DFT results

Ag2MnGaSe4 in Fmm2 by TM (remark: doubtful: it includes the strain energy of another functional's geometry) → energy relative to the ordered I-4 structure 12.77 meV/atom
MnB4 in Pnnm, +2% (100) biaxial strain by r²SCAN → net magnetic moment μ 0.15 Bohr magnetons per atom
D019 MoCo3 in P63/mmc, -1% uniaxial strain along [1-100] by EAM (force field) → atomic volume 12.6 Å3/atom; vs measured: unstrained MoCo3 (P63/mmc): volume 11.69 Å³/atom (diffraction)
LaCdGa in P63/mmc by HSE → computed band gap 0.00 eV